Calculated properties

With DFT-r2SCAN, we obtain for In3ZrHf2 [Cmmm] a modulus of rigidity (G) of 58.8 GPa, an elastic modulus of 149 GPa, a Poisson's ratio of 0.26, a crystallographic density D_x of 10.2 g/cm3, a hydrostatic bulk modulus of 104 GPa and an elastic anisotropy index Aᵁ of 0.64.
With DFT-HSE06, we obtain for ThCeSr2N4 [P2/m] a computed band gap E_g of 1.81 eV.
Calculations on SnCrLaCaO6 [Pc] with r2SCAN+U shifted to the HSE06 gap yield a photon energy hν at the 1 per micron onset of direct absorption of 4.37 eV, a computed absorption onset energy minus bandgap of 0.46 eV, a photon energy hν at the 10 per micron onset of direct absorption of 5.90 eV, an α_direct at λ = 589 nm of 0.00 per μm and a η_max of an ideal 0.5 μm thick solar cell (direct transitions only) of 0.0 %.
Calculations on ordered Zr0.5Ti0.5S2 [P-3m1] with r2SCAN+rVV10 yield a valence-band separation E_v1 − E_v2 of 0.05 eV.
With r2SCAN+rVV10, we obtain for Au2HgSe2 [C2/m] a mean atomic volume of 25.9 Å^3/atom.
Calculations on Hf4SiAs [P4/mcc] with DFT-r2SCAN yield a worst-axis ρ_0λ of 46.4 ×10⁻¹⁶ Ω m².
Calculations on InPb2I5 [I4/mcm] with r2SCAN+rVV10 yield an average electron effective mass of 0.46 m0.
Calculations on NiBSe3 [C2/m] with DFT-HSE06 yield a computed band gap E_g of 0.41 eV.
With r2SCAN+rVV10, we obtain for TeSe4 [Cc] a m_h* (DOS) of 3.0 m0, a N_V (300 K) of 1.3e+20 cm^-3 and a valence-band separation E_v1 − E_v2 of 0.35 eV.
With r2SCAN+rVV10, we obtain for ordered La3AsSe0.5S1.5 [C2/m] a mean atoms-in-molecules (AIM) basin volume for La of 22.9 Å^3, a mean atoms-in-molecules (AIM) basin volume for As of 33.9 Å^3, a mean atoms-in-molecules (AIM) basin volume for Se of 32.6 Å^3 and a mean atoms-in-molecules (AIM) basin volume for S of 29.1 Å^3.
With DFT-r2SCAN, we obtain for AlIr2La2 [Immm] an Al 3p orbital occupancy per atom of 2.0 and a centroid of the occupied Al 3p PDOS (E_F = 0) of -3.04 eV.
Calculations on ilmenite-type ZnSnO3 [R-3] with DFT-HSE06 yield a computed band gap E_g of 3.36 eV. In experiments on ZnSnO3 (R-3), the optical gap is 3.7 eV (at an unstated temperature, by optical absorption).
With DFT-r2SCAN, we obtain for AlCaSr2 [P4mm] (remark: metallic, and in good metals electrons carry most of the heat) a κ_e (Wiedemann–Franz, 300 K) of 22 W m-1 K-1, a B/G ratio of 1.28, a compressional wave velocity of 4.00 km s⁻¹, a transverse acoustic velocity of 2.48 km s⁻¹, an average elastic wave velocity v_m of 2.73 km s⁻¹, a characteristic Debye temperature Θ of 238 K and a minimum lattice thermal conductivity κ_min of 0.43 W m-1 K-1.
Calculations on Mo3CsI3Cl4 [P-31c] with DFT-HSE06 yield a computed band gap E_g of 3.51 eV.
With r2SCAN+U, we obtain for CaLa3Fe4O12 [Pm] a ΔH_f of -2.68 eV per atom.
Calculations on MgNaAsTe3 [P21/m] with r2SCAN+rVV10 yield a ΔH_f of -0.59 eV per atom.
Calculations on C14H28Cu2O20 [P-1] with r2SCAN+rVV10 yield a mean atomic volume of 8.2 Å^3/atom.
With DFT-r2SCAN, we obtain for Y2AgGe [Amm2] a Ge 4p orbital occupancy per atom of 3.4 and a centroid of the occupied Ge 4p PDOS (E_F = 0) of -2.13 eV.
With DFT-r2SCAN, we obtain for SnInPd4 [C2/m] an electric field gradient V_zz at In of -3.52 ×10²¹ V/m², an EFG asymmetry parameter η at the In site of 0.88, an absolute value of the nuclear quadrupole coupling constant of indium of 65.7 MHz, a highest ν_NQR(In) of 10.2 MHz, an electric field gradient V_zz at Sn of 3.34 ×10²¹ V/m² and an EFG asymmetry parameter η at the Sn site of 0.95.
Calculations on BaPd2As [I41/amd] with r2SCAN+rVV10 yield a plasma energy ħω_p of 2.77 eV, an RMS Fermi velocity of 5.35 ×10⁵ m/s, a ρ_0λ product of 36.6 ×10⁻¹⁶ Ω m², a minimum unscreened plasma frequency of 2.02 eV, an ω_p,max of 3.08 eV and a ρ_0λ along the best axis of 31.3 ×10⁻¹⁶ Ω m².
With DFT-r2SCAN, we obtain for Cu5CaSi2 [Immm] a N(E_F) of 0.36 per eV per atom.
Calculations on vanadium disulfide [P-6m2] with r2SCAN+rVV10 shifted to the HSE06 gap yield a n_o(589 nm) of 3.63 and a n_c(589 nm) of 2.78.
With DFT-r2SCAN, we obtain for Ga5RhSc2 [I4/mmm] a Ga 4p orbital occupancy per atom of 2.1 and a centroid of the occupied Ga 4p PDOS (E_F = 0) of -3.69 eV.
With DFT-r2SCAN, we obtain for AlCrV [I4mm] a hole eff. mass (ab plane) of 1.7 m0 and a hole effective mass along c of 3.3 m0.